ZnSiN2 (space group R3m), at 9 GPa; HSE06 hybrid DFT; calculated direct band gap: 2.263 eV
Hf2GeN4 (space group P-3m1); r2SCAN meta-GGA; calculated direct band gap: 0.926 eV
CaCd5As4 (space group P-3m1); LAK; calculated direct band gap: 0.565 eV
Sc2ZnSnO6 (space group R3), -2% uniaxial strain along [0001]; evGW0@r2SCAN; calculated direct band gap: 5.405 eV
ordered Na0.5Li0.5AuF4 (space group C2/m), +3.6% (001) biaxial strain; GLLB-SC; calculated direct band gap: 4.150 eV
LiO (space group P-62m); HSE06 hybrid DFT; calculated direct band gap: 4.995 eV [measured: LiO (P63/mmc): optical gap = 3.0 eV (powder, 295 K, UV/Vis diffuse reflectance)]
Sr4Zn2SbAsBi2 (space group Cm); HSE06 hybrid DFT; calculated direct band gap: 0.752 eV
BaTiP2O8 (space group P-3m1); HISS; calculated direct band gap: 4.994 eV
wurtzite BP, uniaxially strained by +1.6% along [0001], zero transverse strain; HSE06 hybrid DFT; calculated direct band gap: 3.760 eV [measured: BP (F-43m): smallest direct gap = 4.25 eV (film, photo- and electroreflectance)]
NaFeO3 (space group R-3); BEEF-vdW; calculated direct band gap: 0.964 eV
ordered In0.25Ga0.75Te0.5S0.5 (space group P3m1); HSE06+D3(BJ); calculated direct band gap: 0.685 eV; directional harmonic mean hole mass ⟨1/mh*⟩⁻¹: 0.294 m_0
ordered BeHgS0.5Te1.5 (space group Pmm2), -3% (001) biaxial strain; r2SCAN0; calculated direct band gap: 1.769 eV